C12H18Cd2Cl4N6Se2 (P-1, no. 2) / r2SCAN+D3(BJ) / bulk modulus: 13 GPa
MgCd3SSe3 (P3m1, no. 156), under biaxial strain of -1.5% in the (0001) plane / r2SCAN+rVV10 / CBM effective mass: 0.14 m_0
La4IrSeS2 (P2/m), +2.4% uniaxial strain along [001] / mTASK / calculated band-gap energy: 0.00 eV
ordered AlAs0.25Sb0.75 (I-42m, no. 121) / GW (G0W0@HSE06) / calculated band-gap energy: 1.86 eV
Ba2AlTaO6 (Fm-3m) / mBJ / calculated band-gap energy: 4.81 eV
chalcopyrite CdGeP2 (I-42d, no. 122), ε_biax = +4.5% in the (001) plane, all other strains zero / M06-SX / calculated band-gap energy: 1.12 eV; vs measured: unstrained CdGeP2 (I-42d): band gap 1.8 eV
BaSrCa2P2O (I4mm, no. 107) / PBEsol (remark: doubtful) / static relative permittivity: 25.9
HgS (P3m1, no. 156) / HSE06 (remark: doubtful: it includes the strain energy of another functional's geometry) / formation energy per atom: -0.21 eV/atom; vs measured: HgS (cinnabar, P3121): formation enthalpy -13.9 kcal/mol (red form)
Ti6AgSe8 (R-3, no. 148) / HSE06 / atomic volume: 21.7 Å³ per atom
Bi7SbS12 (Pm, no. 6) / PET-OMAD-S+D3(BJ) (machine-learned potential) / atomic volume: 22.8 Å³ per atom
Li2LaNi (Cmcm, no. 63) / r2SCAN / atomic volume: 20.5 Å³ per atom
HfCd (P4/nmm, no. 129), same cell size and shape as HfAg / PBEsol / C44: 99.65 GPa
Gd2Ti2O7 (C2/m, no. 12) / rigid-ion Morse (force field) / atomic volume: 15.4 Å³ per atom
WMoGeSi3 (P4mm, no. 99), under biaxial strain of +1.5% in the (001) plane / r2SCAN / atomic volume: 14.2 Å³ per atom
Nb2MoWS8 (Pmm2, no. 25) / r2SCAN-L (remark: doubtful: it includes the strain energy of another functional's geometry) / formation energy per atom: -1.06 eV/atom
W2MoCrN4 (P-62m, no. 189) / PBEsol / magnetic moment: 0.01 μ_B/atom
YMnCuSb2 (I-4m2) / PBEsol (remark: not the ground state) / atomic volume: 20.7 Å³ per atom
Zn2SiSe4 (Fd-3m, no. 227) / r2SCAN / calculated band-gap energy: 0.00 eV
VPb2 (Fddd), on the lattice of TaPb2 / PBEsol / magnetic moment: 0.04 μ_B/atom
Ga2CS (I-42d, no. 122), same cell size and shape as Al2CS / LDA / CBM effective mass: 0.33 m_0
CClSb (I4mm, no. 107) / rVV10 (remark: doubtful) / hole conductivity effective mass (directional harmonic mean): 1.042 m_0
CdI2-type FeBr2, ↑↑↓ spin order / rVV10 / mean nearest-neighbor separation: 2.639 angstrom
ZnNbVO6 (Cm, no. 8), uniaxial [100] strain of +2%, laterally clamped / r2SCAN / calculated direct gap E_g,dir: 2.612 eV
Sr3PbS4 (P4/mmm) / PBEsol / C13: 18.51 GPa / C33: 126.9 GPa / C44: 21.67 GPa / ν (Hill average): 0.253 / longitudinal acoustic velocity (polycrystalline average): 4.581 km/s / isotropic aggregate V_S: 2.635 km/s